Simulation summary

V2Nb3CN4 in Immm by LAK -> density of states within about 0.2 eV of the Fermi level 0.467 states/eV per atom
FeWSn2 in P21, +2.4% biaxial strain in the (010) plane by PBE -> density of states within about 0.2 eV of the Fermi level 0.779 states/eV per atom, spin polarisation near the Fermi level -43.83 %, largest spin moment on one atom 2.225 μB, energy relative to the unstrained cell 11.49 meV/atom, mean in-plane stress, positive in tension 3.962 GPa
Ta2W in Fmmm by r²SCAN+rVV10 -> density of states within about 0.2 eV of the Fermi level 0.868 states/eV per atom, mean Fermi velocity 5.873 10⁵ m/s
EuReSbBi in I4/mmm by PBE (remark: doubtful) -> density of states within about 0.2 eV of the Fermi level 0.970 states/eV per atom, spin polarisation near the Fermi level 34.09 %
TiNbAlC in P-3m1, -0.75% biaxial strain in the (0001) plane by RPBE -> density of states within about 0.2 eV of the Fermi level 0.298 states/eV per atom
AgSnAs in P42/mmc by PBEsol -> density of states within about 0.2 eV of the Fermi level 0.309 states/eV per atom, shear modulus (Hill average) 8.17 GPa, Young's modulus (Hill average) 23.27 GPa, elastic constant C11 126.1 GPa, elastic constant C12 34.30 GPa, elastic constant C13 35.89 GPa
Cd2AsCl in P-6m2 by LDA -> density of states within about 0.2 eV of the Fermi level 0.310 states/eV per atom, mean Fermi velocity 4.429 10⁵ m/s
Zn3Sb2 in Pn-3m by r2SCAN (remark: doubtful) -> density of states within about 0.2 eV of the Fermi level 0.239 states/eV per atom
siderite (FeCO3) in R-3c by r2SCAN -> density of states within about 0.2 eV of the Fermi level 0.832 states/eV per atom, spin polarisation near the Fermi level -100 %, largest spin moment on one atom 3.584 μB [experimental value: ordered moment = 5 μB (calcite type, for Fe, neutron diffraction)]
Ru2PtCoAl in I4mm by PBEsol -> density of states within about 0.2 eV of the Fermi level 1.231 states/eV per atom, spin polarisation near the Fermi level -0.19 %
ZnSnPSb in Pmm2 by PBE (remark: doubtful) -> density of states within about 0.2 eV of the Fermi level 0.086 states/eV per atom
CuZnCl4 in P-4m2, -0.75% biaxial strain in the (001) plane by PBE+D3(BJ) -> density of states within about 0.2 eV of the Fermi level 0.600 states/eV per atom, spin polarisation near the Fermi level -48.86 %, largest spin moment on one atom 0.456 μB, energy relative to the unstrained cell 0.327 meV/atom, mean in-plane stress, positive in tension -0.231 GPa
V2SeS in C2/m, -2.25% uniaxial strain along [010], other dimensions held by PBEsol -> density of states within about 0.2 eV of the Fermi level 0.973 states/eV per atom, energy relative to the unstrained cell 5.279 meV/atom, uniaxial stress, positive in tension -5.231 GPa
Hg2AsI in R-3m by PBE -> density of states within about 0.2 eV of the Fermi level 0.459 states/eV per atom, mean Fermi velocity 5.459 10⁵ m/s
Cu3Ag3Sn2 in Pm by PBE -> density of states within about 0.2 eV of the Fermi level 0.370 states/eV per atom
MoTaS4 in P-6m2, on the lattice of MoReS4 by r2SCAN -> density of states within about 0.2 eV of the Fermi level 0.369 states/eV per atom
SnSi3CGe3 in Cm, +1.5% biaxial strain in the (010) plane by GFN1-xTB (tight binding) -> density of states within about 0.2 eV of the Fermi level 0.135 states/eV per atom, energy relative to the unstrained cell 4.369 meV/atom, mean in-plane stress, positive in tension 2.239 GPa
Co3Mn in Pm-3m, +1% biaxial strain in the (001) plane by PBEsol (remark: doubtful) -> density of states within about 0.2 eV of the Fermi level 1.955 states/eV per atom, mean Fermi velocity 2.135 10⁵ m/s, energy relative to the unstrained cell 2.767 meV/atom, mean in-plane stress, positive in tension 4.553 GPa
PtZr in Pm-3m by PBEsol -> density of states within about 0.2 eV of the Fermi level 1.031 states/eV per atom, mean Fermi velocity 5.542 10⁵ m/s
KMnO2 in I-42d by PBE (remark: doubtful) -> density of states within about 0.2 eV of the Fermi level 0.247 states/eV per atom
AlCu in P-6m2 by r2SCAN -> density of states within about 0.2 eV of the Fermi level 0.220 states/eV per atom, mean Fermi velocity 8.502 10⁵ m/s
Mn2GaAl2Ge in P4mm, -0.8% biaxial strain in the (001) plane by PBE -> density of states within about 0.2 eV of the Fermi level 0.289 states/eV per atom, spin polarisation near the Fermi level -4.64 %, largest spin moment on one atom 2.005 μB, energy relative to the unstrained cell 1.465 meV/atom, mean in-plane stress, positive in tension -1.967 GPa
WCo5 in Pmmm by PBEsol -> density of states within about 0.2 eV of the Fermi level 1.171 states/eV per atom, spin polarisation near the Fermi level -43.62 %, largest spin moment on one atom 1.511 μB
Rh3Ag3Sb2 in P4mm by r2SCAN -> density of states within about 0.2 eV of the Fermi level 0.533 states/eV per atom
Hf2V2Si3Ge in Pm by SCAN -> density of states within about 0.2 eV of the Fermi level 0.493 states/eV per atom
SrCo2Ge2 in I4/mmm by PBEsol -> density of states within about 0.2 eV of the Fermi level 0.462 states/eV per atom
Nb3Se4, isolated sheet, on the lattice of Bi3Se4 by PBE -> density of states within about 0.2 eV of the Fermi level 0.923 states/eV per atom
NiAs in P63/mmc, on the lattice of MnAs by PBE -> density of states within about 0.2 eV of the Fermi level 0.602 states/eV per atom, mean Fermi velocity 5.475 10⁵ m/s, largest spin moment on one atom 0.000 μB
HfTa4C5 in R-3m, -1% biaxial strain in the (0001) plane by PBE -> density of states within about 0.2 eV of the Fermi level 0.275 states/eV per atom
CuBiTe2 in R3m by PBEsol -> density of states within about 0.2 eV of the Fermi level 0.386 states/eV per atom, mean Fermi velocity 4.191 10⁵ m/s
ZrTaSi2 in Pmmn by PBEsol -> density of states within about 0.2 eV of the Fermi level 0.426 states/eV per atom
rhombohedral BiFeO3 in R3c, +3% uniaxial strain along [0001] by PBEsol (remark: not the ground state) -> density of states within about 0.2 eV of the Fermi level 0.616 states/eV per atom, spin polarisation near the Fermi level -61.46 %, largest spin moment on one atom 2.880 μB [experimental value: BiFeO3 (R3c): ordered moment = 3.9 μB (for Fe, give or take 0.2, including the spin that spreads onto neighbouring oxygen, at 5 K, by inelastic neutron scattering, on a single crystal)]